crystal & space group & case & functional & remark & result & expt. \\
\hline
CaCdAsH & P6$_{3}$mc & under uniaxial strain of +0.5% in the [11$\bar{2}$0] direction & GAM & doubtful & static dielectric constant ε$_{0}$ 23 & - \\
Be$_{2}$CdSe$_{2}$Te & Cmc2$_{1}$ & - & r²SCAN+D4 & without LO-TO splitting & highest Γ-point phonon frequency 509 cm⁻¹ & - \\
CsSrH$_{2}$F & P4/mmm & +1% (001) biaxial strain & r²SCAN & - & mean atomic volume 23 Å³/atom & - \\
Hf$_{3}$TiIn & Imm2 & - & GGA-PBEsol & - & mean density of states in a window of roughly ±0.4 eV centred on E$_{F}$ 1.134 states/eV per atom; highest phonon frequency at q = 0 for the cell used in the calculation 209.8 cm⁻¹; ΔH$_{mix}$ relative to Ti$_{4}$In (Immm) and Hf$_{4}$In (Immm) 5.479 meV/atom & - \\
Mg3Cd3Se5Te & P3m1 & -1.6% uniaxial strain along [0001] & GGA-PBEsol & - & mean atomic volume 28 Å³/atom & - \\
Zr3S4Te2 & P3m1 & - & HSE06+D3(BJ) & - & mean density of states in a window of roughly ±0.2 eV centred on E$_{F}$ 0.159 states/eV per atom & - \\
Cs3Rb2AuSb2 & R-3m & - & N12 & doubtful & ⟨ε$_{∞}$⟩ 7.711; mean long-wavelength refractive index 2.777 & - \\
Ga$_{2}$Sc$_{2}$AlN$_{5}$ & R3m & - & PET-OMat-S (machine-learned potential) & - & Hill shear modulus 126.9 GPa; Young's modulus (Voigt–Reuss–Hill average) 314.7 GPa; C$_{11}$ 405.8 GPa; C$_{12}$ 119.9 GPa; C$_{13}$ 79.21 GPa; C$_{33}$ 446.7 GPa & - \\
ordered AlP$_{0.4}$As$_{0.6}$ & I$\bar{4}$m2 & - & r²SCAN+D3(BJ)-ATM & - & theoretical minimum vertical band gap 1.896 eV & - \\
BaSF & C2/m & - & HSE06 & - & theoretical band gap 3.7 eV & band gap = 2.7 eV (optical reflectance) \\
InGa$_{5}$PAs$_{5}$ & Pmm2 & cell parameters taken from InGa$_{5}$PSb$_{5}$ & TASK & - & theoretical band gap 0.0 eV & - \\
NaScBi$_{2}$O$_{6}$ & R3 & +3% (0001) biaxial strain & r²SCAN+D3(BJ) & doubtful & ⟨ε$_{∞}$⟩ 6.258; mean long-wavelength refractive index 2.502 & - \\
ordered InP$_{0.875}$As$_{0.125}$ & R3m & - & GGA-PBEsol & - & bulk modulus 65 GPa & - \\
ordered In$_{0.25}$Ga$_{0.25}$Al$_{0.5}$N & R$\bar{3}$m & uniaxially strained by -1% along [0001] & r²SCAN & - & mean atomic volume 10 Å³/atom & - \\
Ti2VSi2Ge & Cmmm & - & r²SCAN & - & mean density of states in a window of roughly ±0.2 eV centred on E$_{F}$ 0.565 states/eV per atom; directionally averaged bare plasma frequency 4.279 eV; directionally averaged resistivity–mean free path product 12.56 10⁻¹⁶ Ω m² & - \\
Sn$_{2}$Te$_{2}$Se & C2/m & - & HSE06 & - & mean density of states in a window of roughly ±0.4 eV centred on E$_{F}$ 0.388 states/eV per atom & - \\